Calculated properties

compound	symmetry	case	method	remark	result	lab value
Au3Si	Pmmm	-	HSE06	-	density of states within about 0.2 eV of the Fermi energy 0.266 states/eV per atom; average band velocity magnitude at E$_F$ 10.41 10⁵ m/s	-
Pb$_2$Cd$_2$S$_3$Te	Pm, monoclinic	under uniaxial strain of +1.5% in the [010] direction	LDA	-	ΔE vs. the undeformed cell 0.747 meV atom⁻¹; σ (uniaxial, tension positive) 0.559 GPa	-
TiNb4CN4	P3m1	-	r2SCAN	-	intrinsic resistivity at 300 K 59 μΩ-cm	-
Cs$_2$Na$_2$TiTe$_4$	C222, orthorhombic	-	PBEsol	-	mean atomic volume 41 Å³/atom	-
YB	Cmcm	-	r2SCAN+SOC	-	density of states within about 0.2 eV of the Fermi energy 0.613 states/eV per atom; average band velocity magnitude at E$_F$ 4.380 10⁵ m/s	-
BaCaMgTe$_3$	Cmcm, orthorhombic	-3% biaxial strain parallel to (100)	r2SCAN	-	lowest zone-centre optic mode frequency (negative when imaginary) 29.86 1/cm; direction-averaged optical dielectric constant 6.004; n$_∞$ (orientational average) 2.450	-
Mg$_3$Zn$_2$Se$_5$	I$\bar{4}$m2, tetragonal	-	HISS	-	computed lowest direct band-gap energy E$_{dir}$ 3.437 eV	-
BiGaSb2S6	R3m	-	optB88-vdW	-	hole effective mass (harmonic mean over directions) 1.112 mₑ	-
Ge2Si	I-4m2	-	HSE06	-	computed band gap 1.1 eV	-
Hf$_4$Mo	I4/m, tetragonal	-	PBEsol	-	mean atomic volume 20 Å³/atom	-
RuSi$_2$	I4/mcm, tetragonal	at the lattice parameters of CoSi$_2$	OFR2	-	density of states within about 0.2 eV of the Fermi energy 0.581 states/eV per atom	-
CaPtMnSi$_2$	I$\bar{4}$m2, tetragonal	-	PBEsol	-	density of states within about 0.2 eV of the Fermi energy 0.739 states/eV per atom; spin polarization ratio near the Fermi energy -51.52 %; largest atomic spin magnetic moment 1.436 μ_B	-
tetragonal Cu2ZnTiS4	I-42m, tetragonal	-	AM05	-	second-order elastic constant C$_{33}$ 96.13 GPa; second-order elastic constant C$_{44}$ 21.82 GPa; Poisson's ratio (Voigt–Reuss–Hill average) 0.389; polycrystalline longitudinal sound velocity 5.086 km s⁻¹; transverse elastic wave velocity in the polycrystal 2.165 km s⁻¹; Θ$_D$ (elastic) 274.2 K	-
L12 NbRh$_3$	-	-1.5% biaxial strain parallel to (110)	r2SCAN	without LO-TO splitting	highest Γ-point phonon frequency 241 1/cm	-
Mo2Al	Fmmm	-	r2SCAN+SOC	-	mean atomic volume 15 Å³/atom	-
NaAlPH	P6$_3$mc, hexagonal	-	PET-OMat-S (machine-learned potential)	-	lowest zone-centre optic mode frequency (negative when imaginary) 73.36 1/cm	-
HfAgIn	P6$_3$/mmc, hexagonal	at the lattice parameters of HfPdIn	PBEsol	-	intrinsic resistivity at 300 K 21 μΩ-cm	-
Mg4HgSTe4	R3m	-	HSE06	-	computed lowest direct band-gap energy E$_{dir}$ 1.469 eV; hole effective mass (harmonic mean over directions) 0.295 mₑ	-
CoAl5	Pmmm	-	HSE06	-	lowest zone-centre optic mode frequency (negative when imaginary) 111.7 1/cm	-
LiCaRuGa$_3$	R3m, rhombohedral	-	HSE06	-	computed band gap 0.0 eV	-
Ba2SeH2	P-3m1	at 8 GPa	r2SCAN	-	lowest zone-centre optic mode frequency (negative when imaginary) 83.75 1/cm; direction-averaged optical dielectric constant 4.545; n$_∞$ (orientational average) 2.132; optical anisotropy Δn (n$_e$ − n$_o$) -0.009	-
MgYScPt2	I-4m2	+1.5% biaxial strain in the (001) plane, other dimensions held	r2SCAN	without LO-TO splitting	highest Γ-point phonon frequency 330 1/cm	-
infinite-layer SrCuO$_2$	-	under uniaxial strain of +2.25% in the [100] direction	HSEsol	-	computed band gap 0.0 eV	unstrained SrCuO2 (Cmcm): band gap = 1.42 eV (single crystal, 300 K, polarized absorption)
molybdenum monophosphide	Cmcm, orthorhombic	-	r2SCAN+SOC	-	computed band gap 0.0 eV	MoP (P-6m2): band gap = 0 eV (a metal, no gap)